DFT results

Nb3TeI6Br (space group P3m1); rev-vdW-DF2; atomic volume: 31 Å³ per atom
CaAl2HfO6 (space group Pbcn); r2SCAN; atomic volume: 12 Å³ per atom
scandium zirconium tantalum carbide (Sc$_2$Zr$_2$Ta$_7$C$_9$) (space group R-3m); r2SCAN; atomic volume: 13 Å³ per atom
Mg4InPSe4 (space group Cmc21); r2SCAN+rVV10; atomic volume: 26 Å³ per atom
scandium cobalt boride (Sc$_{12}$Co$_7$B$_{16}$) (space group P6/mmm); r2SCAN; atomic volume: 12 Å³ per atom
magnesium beryllium selenide (MgBeSe$_2$) (space group Pmn2$_1$); r2SCAN+rVV10; atomic volume: 19 Å³ per atom
iridium tungsten oxide (IrWO$_5$) (space group Pmmm); r2SCAN+rVV10; atomic volume: 12 Å³ per atom
scandium aluminum oxide (ScAlO$_3$) (space group R3c); r2SCAN; atomic volume: 10 Å³ per atom; vs lab value: ScAlO3 (Pnma): volume 9.30 Å³/atom (diffraction)
Cu-Ta-Al compound Cu$_2$TaAl (space group Cm); r2SCAN; atomic volume: 14 Å³ per atom
tantalum gallium germanide (TaGa$_2$Ge$_2$) (space group C2); r2SCAN; atomic volume: 17 Å³ per atom
gallium boride (Ga$_7$B$_3$) (space group P-3m1); r2SCAN; atomic volume: 15 Å³ per atom
La3MoO6 (space group P-1); r2SCAN; atomic volume: 17 Å³ per atom
GeSi$_2$Se$_6$ (space group C2/c); r2SCAN+rVV10; atomic volume: 27 Å³ per atom
Li$_2$Si$_2$O$_5$·10H$_2$O (space group Aea2); r2SCAN+rVV10; atomic volume: 7 Å³ per atom
Zr-Ti-Mn compound ZrTiMn$_2$ (space group Fm-3m); r2SCAN; atomic volume: 17 Å³ per atom
Ca$_3$TbAlTi$_3$O$_{12}$ (space group Pc); B3LYP; atomic volume: 11 Å³ per atom
bismuth manganese oxide (BiMnO$_3$) (space group P2$_1$/c); r2SCAN+U; atomic volume: 12 Å³ per atom
indium aluminum oxide (In$_2$AlO$_4$) (space group P-1); r2SCAN; atomic volume: 13 Å³ per atom
zirconium tungsten selenide (Zr$_2$WSe$_7$) (space group C2); r2SCAN+rVV10; atomic volume: 25 Å³ per atom
KNaTc2O6 (space group Fm-3m); r2SCAN; atomic volume: 11 Å³ per atom
palladium boride (PdB) (space group P-1); r2SCAN; atomic volume: 11 Å³ per atom
magnesium chromium telluride (MgCr$_3$Te$_6$) (space group P-31m); r2SCAN; atomic volume: 25 Å³ per atom
VO2 (space group C2/c); r2SCAN+U; atomic volume: 10 Å³ per atom; vs lab value: VO2 (P21/c): volume 9.84 Å³/atom (diffraction)
chromium zirconium oxide (CrZrO$_4$) (space group I4$_1$md); r2SCAN; atomic volume: 11 Å³ per atom